Simulation summary

Compound	Space group	Case	measured	Functional	Volume [Å^3/atom]
Sm2Fe4Co13	#160	-	-	GGA-PBE	13
Ge7Si3	#160	-	-	Tersoff (force field)	22
rock-salt LuS	#225	-	volume 18.85 Å³/atom (diffraction)	GGA-PBE	19
InP	-	+0.75% strain applied along the [110] axis	unstrained InP (F-43m): volume 25.03 Å³/atom (diffraction)	PET-MAD-S 1.6 (machine-learned potential)	26
W2S3Se	#164	ordering with P-3m1 symmetry, 5% of pairs unlike	-	PBE+D3(BJ)	18
AlGa3O6	#146	+2% biaxial strain parallel to (0001)	-	PET-OMAD-S (machine-learned potential)	10
CaZnPt2F12	P-1	-	-	GGA-PBE	14
WRe	#65	-2% biaxial strain parallel to (100)	-	r²SCAN	15